Calculated properties

According to DFT (r2SCAN), SnGeSe2 (C2) has an E − E(C2/m ordering) of -15.34 meV per atom. At the HSE12s level, Al5GaP5As (Pmm2) (sheared by +6.75% between the [001] and [010] axes) shows a computed E_gap of 1.69 eV. At the DFT-PBEsol level, the magnesium manganese nickel nitride MgMnNi2N (P4/mmm) shows a net magnetic moment μ of 0.36 μB/atom. According to DFT-PBEsol, MnCo3Pd (Imm2) (-3.6% biaxial strain in the (010) plane) (remark: doubtful) has a cell volume per atom of 10.9 Å³ per atom. According to rVV10, C4HClN2S2 (P21/c) has a computed E_gap of 1.51 eV. According to MACE-MPA-0 (machine-learned potential), NiAg2Al3 intermetallic (P3m1) has a bulk elastic modulus of 90 GPa. At the AM05 level, the thallium zinc tin selenide Tl2ZnSnSe4 (I-42m) shows a hole effective mass m_h* harmonically averaged over directions of 0.467 m_0. According to hybrid DFT (HSE06), RaAgSF (P4/nmm) has an electron band mass of 0.30 m_0. At the DFT (r2SCAN) level, the calcium copper arsenide CaCuAs (I41md) shows a cell volume per atom of 20.2 Å³ per atom. According to DFT (r2SCAN), Al4SiC4 (P63mc) (biaxially strained by -2% in the (0001) plane) has a cell volume per atom of 10.8 Å³ per atom. In the lab, unstrained Al4SiC4 (P63mc) shows a volume of 11.20 Å³/atom (298 K, diffraction). According to DFT (r2SCAN), MnFeCo2Ni4 (Pmm2) (on the lattice of MnFePd2Ni4) has a near-Fermi-level density of states (DOS, window half-width ≈ 0.2 eV) of 0.633 states/eV per atom, an electron spin polarization in an energy window around E_F of -52.74 % and a maximum spin magnetic moment on a single atom of 3.794 μB. At the rVV10 level, TiPt2Se5Te (P3m1) shows a cell volume per atom of 23.3 Å³ per atom. At the hybrid DFT (HSE06) level, barium aluminum niobate (Fm-3m) ((111) biaxial strain, ε_∥ = +2%, ε_⊥ = 0) (remark: doubtful: the result may have an error that comes from the set-up or the analysis) shows a hole effective mass m_h* harmonically averaged over directions of 1.281 m_0. At the DFT (LDA) level, beta-oxygen (R-3m) ((0001) biaxial strain, ε_∥ = +2%, ε_⊥ = 0) shows a net magnetic moment μ of 1.00 μB/atom. At the DFT (r2SCAN) level, SrAl2P2 (P63/mmc) shows a formation enthalpy of -0.86 eV atom⁻¹. According to DFT-PBEsol, OsIn3 intermetallic (P42/mnm) (remark: without LO-TO splitting) has a maximum zone-center phonon frequency (no LO-TO splitting) of 234 cm-1. According to PBEsol+DMFT, VCo3Pd2 intermetallic (C2/m) (using the VCo3Ni2 cell parameters) has a computed E_gap of 0.00 eV. At the DFT (r2SCAN) level, Pb3Hg2Se5 (R-3m) shows a crystallographic density D_x of 8.717 g/cm3, a nearest-neighbor distance averaged over all atoms of 2.985 Å, a lattice parameter a of 4.255 Å, a c-axis lattice parameter of 51.66 Å and a mean Hg-site bond distance (CN = 6) of 2.920 Å. At the r2SCAN+D3(BJ) level, Sb3Ga3N5As (P3m1) (at 3 GPa) shows a computed E_gap of 0.00 eV. According to hybrid DFT (HSE06), the zirconium molybdenum tin telluride ZrMo2SnTe8 (P2/m) (at 4 GPa) has a computed E_gap of 0.00 eV. At the DFT (r2SCAN) level, NiTiO3 (R32) (-4.5% biaxial strain in the (0001) plane) (remark: not the ground state) shows a computed E_gap of 1.23 eV. At the DFT (LDA) level, the cesium sodium manganese hydride CsNaMnH6 (F-43m) (remark: doubtful) shows a hole effective mass m_h* harmonically averaged over directions of 1.498 m_0. According to PBE+U, Eu3Pt4Al4 (Cmcm) has a maximum spin magnetic moment on a single atom of 6.750 μB. At the r2SCAN+D3(BJ) level, 3R-Lu2CCl2 (-2% strain applied along the [1-100] axis) (remark: doubtful) shows an electron band mass of 0.47 m_0.